Compound; Symmetry; System; measured; Method; Remark; Result
Hf2Zr2Se7Te; Cm; at 3 GPa; -; DFT-r2SCAN; -; density of states within about 0.4 eV of the Fermi level 0.134 states/eV per atom
Sr2CuH6; P-3m1; -; -; DFT-PBEsol; -; volume 10.7 Å³ per atom
rhombohedral COS; R3m, #160; pressurized to 0.5 GPa; COS (R3m): highest zone-centre phonon 2004 cm⁻¹ (film, 65 K, infrared transmission at normal incidence); PET-OMat-S+D3(BJ) (machine-learned potential); without LO-TO splitting; highest zone-center phonon frequency 2027 cm⁻¹
orthorhombic Pt4P2O9; Pnma, #62; -; -; DFT-PBEsol; -; volume 12.4 Å³ per atom
ScB4N5; I-4; -; -; DFT-HSE06; -; mean electron effective mass 1.82 electron masses
monoclinic titanium ruthenium oxide (TiRuO4); C2/m, #12; -; -; DFT-PBEsol; -; calculated band gap 0.00 eV
A-type Y2O3; P-3m1, #164; -; -; DFT-r2SCAN; -; hole mass (harmonic mean over directions) 0.945 m_e
triclinic C16H10ZnN4O2; P-1, #2; uniaxial strain ε = +2.4% along [100]; -; vdW-DF; -; calculated smallest direct gap 2.637 eV
trigonal iron gallium selenide (Fe2Ga2Se5); P-3m1, #164; -; -; rVV10; not the ground state; volume 22.4 Å³ per atom
orthorhombic magnesium lanthanum lutetium oxide (MgLaLuO4); Aem2, #39; pressurized to 4 GPa; -; DFT-PBEsol; doubtful; hole mass (harmonic mean over directions) 1.788 m_e
tetragonal ordered NiNbSi1.5Ge0.5; P4mm, #99; -; -; optPBE-vdW; -; density of states within about 0.2 eV of the Fermi level 0.699 states/eV per atom
monoclinic Rb2ScSbSe4; P2/m, #10; -; -; DFT-r2SCAN; -; volume 29.4 Å³ per atom